DFT results

| Formula | Symmetry | System | Method | Remark | Result | measured |
|---|---|---|---|---|---|---|
| CoPd | R-3m | under uniaxial strain of +2% in the [0001] direction | PET-OMat-S (machine-learned potential) | - | volume 13.5 Å³ per atom | - |
| HfSSe | - | ultrathin sheet, uniaxial Δa/a0 = +1.6%, with a the shortest lattice vector | DFT-r2SCAN | doubtful | mean electron effective mass 0.39 electron masses | - |
| Cu2O4SnZn | P4mm | pressurized to 3 GPa | PBE+D3(BJ) | - | volume 12.8 Å³ per atom | - |
| hcp Ag | - | - | DFT-PBEsol | - | volume 16.7 Å³ per atom | volume 17.81 Å³/atom (diffraction) |